ordered Cd₀.₂Hg₀.₄Zn₀.₄S [R3m] by PET-MAD-S 1.6 (machine-learned potential) → V/N 23.2 Å³ per atom
cobalt antimony sulfide [Pca2₁] by PET-OMat-S+D3(BJ) (machine-learned potential) → V/N 16.1 Å³ per atom; vs lab value: CoSbS (Pmn21): volume = 17.15 Å³/atom (diffraction)
CsBiS₂ [R-3m] by DFT-PBEsol → V/N 29.6 Å³ per atom
CuAu-I-type PtMn by DFT (r2SCAN) → V/N 14.8 Å³ per atom; vs lab value: volume = 14.66 Å³/atom (diffraction)
TaMo₅ [P2/m] by DFT-PBEsol → V/N 15.7 Å³ per atom
Ba₂AlBiO₆ [Fm-3m] by MACE-MPA-0 (machine-learned potential) → V/N 14.1 Å³ per atom
NbW [Imma] by PET-MAD-S 1.6 (machine-learned potential) → V/N 16.9 Å³ per atom
TiGeSi [Imm2] by HISS → V/N 14.6 Å³ per atom
YTlSSe [P-6m2], -2.4% [0001] uniaxial strain by LC-ωPBE → V/N 27.0 Å³ per atom
Pt [Fm-3m], +2% uniaxial strain along [001] by OFR2 → V/N 15.2 Å³ per atom; vs lab value: unstrained Pt (Fm-3m): volume = 15.09 Å³/atom (diffraction)
sodium gallate [I-42d], -2% equibiaxial strain in (100) by DFT-PBEsol → V/N 12.6 Å³ per atom; vs lab value: unstrained NaGaO2 (Pna21): volume = 13.12 Å³/atom (diffraction)
ferroelectric lithium tantalate, +0.8% equibiaxial strain in (10-10) by DFT (r2SCAN) → V/N 10.6 Å³ per atom; vs lab value: unstrained LiTaO3 (R3c): volume = 10.56 Å³/atom (diffraction)
rocksalt scandium monoselenide [Fm-3m], +1.5% equibiaxial strain in (110) by MS2 → V/N 20.6 Å³ per atom; vs lab value: unstrained ScSe (Fm-3m): volume = 20.09 Å³/atom (diffraction)
SrGeF6 [Fm-3m] by r2SCAN+SOC → V/N 18.6 Å³ per atom
CePdP [P6₃/mmc] by AM05 → V/N 19.2 Å³ per atom
Rb2PdF5 [P4/mmm], at 2.5 GPa by DFT (r2SCAN) → V/N 17.6 Å³ per atom